CaBiS2I (C2/m); DD-r2SCANH with spin-orbit coupling; theoretical band gap Eg: 2.14 eV
B2 TmCd; PBEsol, at 300 K with vibrations; PBEsol volume at 300 K including vibrational effects: 24.21 A^3/atom; vs experiment: volume = 24.21 Å³/atom (diffraction)
CaMg2Cu2 (P4/mmm, no. 123); DFT (r2SCAN); theoretical band gap Eg: 0.00 eV
NbO2(ClO2) (Cc, no. 9); DFT (r2SCAN); high-frequency dielectric constant: 4.68
Na2Be2AsP (P-6m2), temperature: 300; DFT (r2SCAN); largest eigenvalue of κ_lat (r2SCAN, phonon BTE, T = 300 K): 14.12 W/(m·K); κL (avg., isotopically pure, 300 K, r2SCAN-BTE): 10.13 W/(m·K); 4-phonon to total scattering rate ratio for heat-carrying modes (phonon BTE, r2SCAN, 300 K): 23 %; Λ at κ_cum/κL = 0.5 (r2SCAN phonon BTE, 300 K): 18.9 nm
KCuZnTe2 (I-4m2, no. 119); r2SCAN+rVV10; V/N: 26.5 A^3/atom
Na3BN2 (P42/mnm); hybrid DFT (HSE06); theoretical smallest valence-to-conduction band separation at the same k-point: 2.98 eV
Ca4Mg (P6_3/mmc, no. 194); DFT (r2SCAN); V/N: 39.3 A^3/atom
Sr2IrNbO6 (I4/m, no. 87); r2SCAN+rVV10; frequency of the lowest-lying optical mode: -41 cm^-1; highest optical phonon frequency for q → 0 including the nonanalytic term: 825 cm^-1
BaCu2Al2 (I4/mmm, no. 139), wavelength: 555, thickness: 10; DFT (PBEsol); b* value: 1; chroma C*: 1; total solar absorptance of a smooth, flat surface: 34 %; visible light transmission (VLT) at 10 nm film thickness: 26 %; width of the hyperbolic energy window: 0.00 eV; polarization contrast in reflectance at 555 nm: 12 points
CaMgZnP2 (P3m1); DFT (r2SCAN); conduction-band effective mass: 0.40 mₑ
CsCuTiSe3 (Cmc2_1, no. 36); hybrid DFT (HSE06); theoretical band gap Eg: 1.18 eV
Ga2AsSeBr (Pmn2_1, no. 31); a calculation of effective masses (r2SCAN on HSE06's structure, without spin-orbit coupling); hole effective mass in the lightest direction: 0.13 mₑ; splitting between the top two valence bands at the VBM: 0.36 eV; smallest splitting between the lowest and next conduction bands near the conduction band minimum: 0.51 eV; closest approach in energy of the top valence band to the next lower band around the VBM: 0.28 eV; r2SCAN mean effective mass m* of the heavier carrier type: 0.34 mₑ
LiBF4 (Cmcm, no. 63); hybrid DFT (HSE06); theoretical smallest valence-to-conduction band separation at the same k-point: 11.40 eV
antiperovskite La3AlN; anisotropic Eliashberg theory in PBEsol; superconducting transition temperature from anisotropic Eliashberg theory: 0.3 K
KZnVO4 (Cc, no. 9); r2SCAN, static, by perturbation theory; static powder SHG coefficient: 3.96 pm/V; maximum static nonlinear optical coefficient d over all directions for parallel polarisations: 5.97 pm/V